{"compound": "Fe2Mn3AgO8", "space_group": "No. 160", "system": "at 3 GPa", "method": "RPBE", "density of states N(E) averaged over approximately E_F ± 0.4 eV [states/eV per atom]": 0.553, "spin polarisation of the electronic states near the Fermi level [%]": -88.54, "maximum spin magnetic moment on a single atom [Bohr magnetons]": 3.718}
{"compound": "Sn4PtTe10", "space_group": "P-3m1", "method": "rev-vdW-DF2", "density of states N(E) averaged over approximately E_F ± 0.4 eV [states/eV per atom]": 0.558}
{"compound": "NbO2", "space_group": "Pbcn", "method": "r²SCAN", "density of states N(E) averaged over approximately E_F ± 0.4 eV [states/eV per atom]": 0.527}
{"compound": "SnAlZr3Hf3", "space_group": "No. 148", "method": "r²SCAN", "density of states N(E) averaged over approximately E_F ± 0.4 eV [states/eV per atom]": 1.085}
{"compound": "MoWNb2Se8", "space_group": "No. 25", "system": "-1% biaxial strain in the (010) plane", "method": "r2SCAN+D3(BJ)", "density of states N(E) averaged over approximately E_F ± 0.4 eV [states/eV per atom]": 0.472}
{"compound": "FeB-type HfSi", "space_group": "No. 62", "method": "SCAN", "density of states N(E) averaged over approximately E_F ± 0.4 eV [states/eV per atom]": 0.248}
{"compound": "Y5Si3", "space_group": "P63/mcm", "system": "-1.5% uniaxial strain along [0001], other dimensions held", "method": "LDA", "density of states N(E) averaged over approximately E_F ± 0.4 eV [states/eV per atom]": 0.687}
{"compound": "InVTe4", "space_group": "P-6m2", "system": "spins ferromagnetic", "method": "r2SCAN+rVV10", "density of states N(E) averaged over approximately E_F ± 0.4 eV [states/eV per atom]": 0.621, "spin polarisation of the electronic states near the Fermi level [%]": 18.82, "maximum spin magnetic moment on a single atom [Bohr magnetons]": 1.868}
{"compound": "PbNbCSn", "space_group": "No. 156", "method": "rev-vdW-DF2", "density of states N(E) averaged over approximately E_F ± 0.4 eV [states/eV per atom]": 0.529}
{"compound": "Sn3SiSe8", "space_group": "No. 47", "method": "GGA-PBEsol", "density of states N(E) averaged over approximately E_F ± 0.4 eV [states/eV per atom]": 0.430}
{"compound": "L10 PtCo", "space_group": "No. 123", "system": "spins alternating (100) planes", "method": "r²SCAN", "density of states N(E) averaged over approximately E_F ± 0.4 eV [states/eV per atom]": 0.705, "maximum spin magnetic moment on a single atom [Bohr magnetons]": 2.123, "observed": "PtCo (P4/mmm): ordered moment 1.7 μB (for Co, on a powder)"}
{"compound": "PtCo3SiGe", "space_group": "No. 6", "method": "GGA-PBE", "density of states N(E) averaged over approximately E_F ± 0.4 eV [states/eV per atom]": 0.795, "spin polarisation of the electronic states near the Fermi level [%]": -32.96, "maximum spin magnetic moment on a single atom [Bohr magnetons]": 0.946}